DFT results

compound	symmetry	functional	remark	V/N [Å3/atom]	experimental value
RaAs2O6	No. 162	r²SCAN	-	14	-
La2AgAs2O	C2/m	SevenNet-0 (machine-learned potential)	doubtful: it relaxed to a cell whose proportions differ from the given one's by over 8%	23	-
Ca4Sr3Ba2	No. 12	PBEsol	-	48	-
Sn4Ni	No. 68	PBEsol	-	22	-
PtPd3O2Cl4	No. 12	MACE-MPA-0 (machine-learned potential)	-	22	-
AuRhAg2	No. 65	r²SCAN	-	16	-
AuCoFe2N	No. 123	OFR2	-	11	-
MoTe2	P-6m2	rVV10	-	27	MoTe2 (P63/mmc): volume = 24.96 Å³/atom (diffraction)
GaCuBe2S4	No. 121	HSE12s	-	16	-
pyrite-type PbO2	No. 205	PBEsol	-	13	PbO2 (P42/mnm): volume = 13.88 Å³/atom (diffraction)
ordered CdSe0.75S0.25	No. 38	Stillinger-Weber (force field)	-	29	-
ZrHf2N	No. 12	r²SCAN	-	18	-
Sr4Li4Cu3AgO8	Pm	r²SCAN	-	14	-
Ba3SrIr2O8	Amm2	PBEsol	-	15	-
ordered SrNi2Mg1.5Zn1.5	No. 65	r²SCAN	-	18	-
SrMg2Bi2	C2/m	r²SCAN	-	32	-
Rh3Hf2Y	No. 123	r²SCAN	-	18	-
In4AlPSb4	I-4m2	MS-B86bl	-	32	-
Hg4TeSO8	No. 3	rev-vdW-DF2	-	18	-
Sr3SiS	No. 74	PBEsol	-	33	-
TiGa3O6	R3	PBEsol	-	10	-
Hf4C3N	No. 123	PBEsol	-	12	-
ordered Sr0.5Ca1.5GeS4	No. 5	HSE06	-	26	-
AgCuPt3W	No. 139	EAM (force field)	-	15	-